Simulation summary

Ca₃Y (P4/nmm) by SevenNet-l3i5 (machine-learned potential) => volume 39.6 Å³/atom
Lu₂NbO₈V (I4̄m2) by HSE06 => volume 13.5 Å³/atom
GeLa₂Si (P2₁/m) by PET-MAD-S 1.6 (machine-learned potential) => volume 26.1 Å³/atom
Mg₅P₄Sr (P3̄m1) by r²SCAN => volume 21.3 Å³/atom
AgBr₅K₂ (I4mm) by PBEsol => volume 31.9 Å³/atom
As₂Ge₂Mg₂PSb (C2) by PBEsol => volume 25.4 Å³/atom
BiLiS (P2₁/m) by PBEsol => volume 24.1 Å³/atom
BiCa₂OSbSr₂ (I4mm) by r²SCAN => volume 28.2 Å³/atom
AsBaFMg (P4/nmm) by HSE06 => volume 23.3 Å³/atom
Ti2Br4ICl (Pm) by optPBE-vdW => volume 30.4 Å³/atom
BaCaO₁₂Sr₂Ti₂Zr₂ (R3m) by rigid-ion Morse (force field) => volume 13.2 Å³/atom
Mg₂Pt₃Sc₂ (R3̄m) by PBEsol => volume 18.2 Å³/atom
rocksalt SeY (Fm3̄m) by PET-OMAD-S (machine-learned potential) => volume 23.0 Å³/atom; vs expt.: volume = 23.19 Å³/atom (diffraction)
CrZn₈ (I4/mmm) by SevenNet-0 (machine-learned potential) => volume 14.5 Å³/atom
Hg2OS (I-42d) by vdW-DF-cx => volume 21.4 Å³/atom
Mo₅Nb₂Ta (Fmmm) by PBEsol => volume 16.1 Å³/atom
In5NP2As2 (Cm) by SevenNet-l3i5 (machine-learned potential) => volume 24.9 Å³/atom
AgAsCu₂Se₄ (Fmm2) by PBEsol => volume 22.3 Å³/atom
β-Sn by HSE06 => volume 27.3 Å³/atom; vs expt.: volume = 27.06 Å³/atom (298 K, diffraction)
NbPt₁₂Ti₂V (I4/mmm) by mBEEF (remark: doubtful: the cell isn't fully relaxed) => volume 14.7 Å³/atom
Bi₂Cl₂STe (Cm) by HSE06+D3 => volume 31.2 Å³/atom
Ge₂H₆KRb (Pm) by PET-OMat-S+D3(BJ) (machine-learned potential) => volume 17.2 Å³/atom
Ti4CoAl3 (Cm) by r²SCAN => volume 15.3 Å³/atom
BaNiSi (P4/nmm) by r²SCAN => volume 27.1 Å³/atom
Ga₂Te₅ (I4/m) by r²SCAN => volume 32.7 Å³/atom
AlFe₂ (I4₁/amd) by PBEsol => volume 11.8 Å³/atom
AlMg₂NaS₄ (I4̄2m) by r²SCAN => volume 22.7 Å³/atom
Hf2Zr3C5 (C2/m) by PBEsol => volume 12.5 Å³/atom
La2InGa (P4/mmm) by r²SCAN => volume 28.9 Å³/atom
wurtzite MgSe by MS1 => volume 26.6 Å³/atom
NbNiO₄ (I4₁md) by r²SCAN => volume 10.6 Å³/atom
C₂Hf₂NTa (P3m1) by r²SCAN => volume 11.8 Å³/atom